SevenNet-0 (machine-learned potential) run on RbLaZr2O6 in Amm2 finished: cell volume per atom = 14.9 Å3/atom
DFT (PBE) run on D0a MoNi3 finished: cell volume per atom = 11.9 Å3/atom; vs experiment: volume = 11.90 Å³/atom (diffraction)
DFT (PBEsol) run on CsRbSe in P4/nmm, #129, periodic 3/3 multilayer finished: cell volume per atom = 44.8 Å3/atom
DFT (PBEsol) run on Ga6As4BiSb in P-4m2, #115, periodic 1/1 multilayer finished: cell volume per atom = 25.5 Å3/atom